Simulation summary

- WMo₂GeSi₅ in Cm, No. 8, ε_[010] = -3.6%, uniaxial: r2SCAN lattice constant a 12.12 Å, cell parameter along the b axis 4.401 Å, length of lattice vector c 4.578 Å, crystallographic density D_x 8.152 g/cc, average nearest-neighbor distance ⟨d_NN⟩ 2.556 Å, minimum distance from Ge to its nearest neighbors 2.586 Å
- Sc2GaAlO6 in P-6m2, -1.6% uniaxial strain along [0001]: PBEsol cell volume per atom 10.6 Å³ per atom
- In2SbAs in P3m1: RPBE lowest q = 0 optical phonon frequency ν_opt (minus sign if imaginary) 29.62 cm⁻¹
- TiCoRu₃Si₁₀ in R3m, No. 160: AM05 computed E_gap 0.00 eV
- ZnMn₂Te₄ in Fd-3m, No. 227: revPBE net magnetic moment μ 1.13 μB/atom
- SnTi₂CGe₂ in P3m1, No. 156: rev-vdW-DF2 cell volume per atom 19.0 Å³ per atom
- CrFe₄ in C2/m, No. 12, +3.6% strain along the [001] axis, no transverse cell relaxation: PBEsol (remark: doubtful) density of states within about 0.2 eV of the Fermi energy 0.833 states/eV per atom, spin polarization near the Fermi level 26.66 %, largest atomic spin magnetic moment 2.311 Bohr magnetons, strain-induced change in total energy 16.50 meV/atom, σ_uniaxial (tensile > 0) 12.77 GPa
- CdMnNb₂O₇ in Ima2, No. 46: r2SCAN net magnetic moment μ 0.00 μB/atom
- LiCaBr₃ in Pm-3m, No. 221: PBEsol m_h* (harmonic average over directions) 1.338 mₑ
- FeS in P4/nmm, No. 129: rev-vdW-DF2 cell volume per atom 15.8 Å³ per atom [measured: volume 17.03 Å³/atom (298 K, diffraction)]
- Fe in Fm-3m, No. 225: SevenNet-l3i5 (machine-learned potential) compression modulus 123 GPa [measured: Fe (α, Im-3m): bulk modulus 172 GPa (293 K)]
- Co2ZnO3 in C2/m, spins alternating (010) planes: vdW-DF-cx net magnetic moment μ 0.00 μB/atom